Computed values

Calculations on LaLuO3 (lanthanum lutetium oxide) (C2/m) (+2% [100] uniaxial strain) with vdW-DF2 yield a calculated minimum vertical band gap of 3.946 eV. When LaLuO3 (Pnma) is measured, the optical gap is 5.6 eV (at an unstated temperature, on a single crystal).
With HSE06@PBE, we obtain for hawleyite (CdS) a calculated minimum vertical band gap of 2.023 eV. Measurements on CdS (F-43m) find a band gap of 2.4 eV (sphalerite).
Calculations on Pb2ZrHfO6 (lead zirconium hafnium oxide) (P4mm) with HSE yield a calculated minimum vertical band gap of 3.714 eV.
Calculations on rock-salt BaSe (Fm-3m) (at p = 0.5 GPa) with GGA-PBEsol yield a calculated minimum vertical band gap of 1.998 eV. Measurements on BaSe (NaCl type, Fm-3m) at ambient pressure find a smallest direct gap of 3.66 eV (single crystal, 2 K, direct gap at X point).
With GGA-PBEsol, we obtain for Ba2ZrTiO6 (Fm-3m) a calculated minimum vertical band gap of 2.387 eV.
With HSE, we obtain for a 2D sheet of GeSe a calculated minimum vertical band gap of 3.241 eV.
Calculations on BaFCl (P4/nmm) (-1.5% biaxial strain in the (100) plane) with AM05 yield a calculated minimum vertical band gap of 5.813 eV.
With r2SCAN+D3(BJ), we obtain for Hg3SO6 (P3121) (+2.4% biaxial strain in the (0001) plane) (remark: doubtful) a calculated minimum vertical band gap of 0.766 eV.
Calculations on SiO2 (C2) with GLLB-SC yield a calculated minimum vertical band gap of 10.31 eV. In the lab, SiO2 (P42/mnm) shows an optical gap of 8.75 eV (single crystal, 290 K, optical absorption threshold).
Calculations on CdZnS2 (cadmium zinc sulfide) (P-4m2) (+1% equibiaxial strain in (110), other strain components zero) with RPBE yield a calculated minimum vertical band gap of 1.458 eV.
With GW (G₀W₀@PBE), we obtain for Mg2Hg3Se5 (magnesium mercury selenide) (Imm2) a calculated minimum vertical band gap of 0.876 eV.
With GLLB-SC, we obtain for SiC (P3m1) (+2.4% biaxial strain in the (10-10) plane, other dimensions held) a calculated minimum vertical band gap of 3.968 eV. When unstrained SiC (cubic, F-43m) is measured, the smallest direct gap is 6.0 eV (300 K).